Computed values

compound & space group & method & result & lab value \\
\hline
ScAlN2 & R3m & PBEsol on HSE06 bands + SOC & electron mobility at 300 K (mean over directions) 33.85 cm²/(V s); electron mobility at 300 K (in the basal plane) 25.85 cm²/(V s); electron mobility at 300 K (along c) 49.86 cm²/(V s); electron mobility at 300 K (along the stress) 25.85 cm²/(V s); electron mobility at 300 K (across the stress, on average) 37.85 cm²/(V s) & - \\
ZnTe & F-43m & PBEsol on HSE06 bands + SOC & electron mobility at 300 K (mean over directions) 1431 cm²/(V s); electron mobility at 300 K (in the strained plane, on average) 1431 cm²/(V s); electron mobility at 300 K (normal to the strained plane) 1431 cm²/(V s); hole mobility at 300 K (mean over directions) 167.0 cm²/(V s); hole mobility at 300 K (in the strained plane, on average) 167.0 cm²/(V s); hole mobility at 300 K (normal to the strained plane) 167.0 cm²/(V s) & electron mobility 340 cm²/(V s) (298 K), hole mobility 100 cm²/(V s) (298 K) \\